First-principles data

## GaCdBi2 (Fm-3m)
LAK results
volume: 30 Å3/atom

## AgTlMnTe₂ (F222, no. 22), under an applied pressure of 2 GPa
MACE-MPA-0 (machine-learned potential) results
volume: 27 Å3/atom

## ScAlO₃ (P2₁/m, no. 11)
r²SCAN+D3(BJ) results
lowest optical phonon frequency at Γ (imaginary shown as negative): 123.8 cm-1
ε∞ (isotropic average): 3.321
directionally averaged long-wavelength refractive index: 1.822

## C8H26Al2N4 (P-1), +2% biaxial strain in the (001) plane, other dimensions held
r²SCANh results
calculated bandgap energy: 4.8 eV

## CF₅NS₂ (P1̄, no. 2), (100) in-plane biaxial strain of -1%
r²SCAN+D3(BJ) results
remark: doubtful
hole effective mass mh* harmonically averaged over directions: 4.574 m_e

## CoRu₂Au (P4/mmm, no. 123)
r²SCAN-L results
DOS within ~0.2 eV of EF: 1.376 states/eV per atom
mean magnitude of the group velocity on the Fermi surface: 2.859 10⁵ m/s
DOS spin polarization near EF: -14.39 %
largest local magnetic moment (spin contribution): 1.187 μ_B

## CsPH (C2/m), on the lattice of CsAsH
r2SCAN results
GH: 4.23 GPa
VRH-averaged elastic modulus E: 10.68 GPa
Poisson's ratio (Voigt–Reuss–Hill average): 0.263
isotropic aggregate VP: 2.068 km/s
polycrystalline transverse sound velocity: 1.172 km/s

## Ga₂STe₂ (Imm2, no. 44)
r2SCAN results
volume: 29 Å3/atom

## RhIn₃ (Cmcm, no. 63)
optB88-vdW results
remark: doubtful: it includes the strain energy of another functional's geometry
formation energy from the elements: -0.2 eV/atom

## BaLaCuS₂Se (Cmcm, no. 63)
PBEsol results
volume: 26 Å3/atom

## O (C2/m, no. 12), under an applied pressure of 3 GPa
PBEsol+D3(BJ) results
remark: doubtful
CBM effective mass: 1.35 m_e

## LaAu5 (P6/mmm)
PBEsol results
formation energy from the elements: -0.5 eV/atom

## LaHfNO₂ (Pmma, no. 51)
mBJ results
hole effective mass mh* harmonically averaged over directions: 0.827 m_e

## InSbSe₂ (C2/m, no. 12)
r2SCAN results
volume: 31 Å3/atom

## Hf₅C₄O (Immm, no. 71)
SevenNet-0 (machine-learned potential) results
GH: 128.7 GPa
VRH-averaged elastic modulus E: 326.2 GPa
Poisson's ratio (Voigt–Reuss–Hill average): 0.267
isotropic aggregate VP: 5.627 km/s
polycrystalline transverse sound velocity: 3.171 km/s
elastic Debye temperature θD: 453.6 K

## MnRhZn₆ (Fm3̄m, no. 225)
MACE-MPA-0 (machine-learned potential) results
volume: 14 Å3/atom

## Zn₄S₂SeTe (Pm, no. 6), (001) in-plane biaxial strain of -1.6%
GW (G0W0 from r²SCAN) results
calculated bandgap energy: 1.9 eV

## TiNbPd₄ (C2/m, no. 12)
AM05 results
DOS within ~0.2 eV of EF: 0.759 states/eV per atom

## Hf₂C (P3̄m1, no. 164)
OFR2 results
volume: 16 Å3/atom

## Na2SrSe2 (P-3m1), -1% biaxial strain in the (11-20) plane
GLLB-SC results
calculated smallest direct gap: 4.989 eV

## NbRu₂Al (P4/mmm, no. 123), P4/mmm site ordering, fraction of unlike pairs = 67%
PET-OMat-S (machine-learned potential) results
volume: 15 Å3/atom
observed: NbRu2Al (Fm-3m): volume 14.43 Å³/atom (diffraction)

## MoCo₅Si₄ (P4/mmm, no. 123), at the lattice parameters of MoRu₅Si₄
MS-B86bl results
DOS within ~0.2 eV of EF: 0.367 states/eV per atom
DOS spin polarization near EF: 21.26 %
largest local magnetic moment (spin contribution): 1.017 μ_B

## PbZrO₃ (Pbam, no. 55)
PET-OMat-S (machine-learned potential) results
volume: 15 Å3/atom
observed: volume 14.25 Å³/atom (300 K, diffraction)

## GeSi₇ (Cm, no. 8), (010) in-plane biaxial strain of +1.6%
PBEsol results
hole effective mass mh* harmonically averaged over directions: 0.199 m_e
E(ε) − E(0): 6.384 meV/atom
direction-averaged in-plane stress σip (positive for tension): 3.091 GPa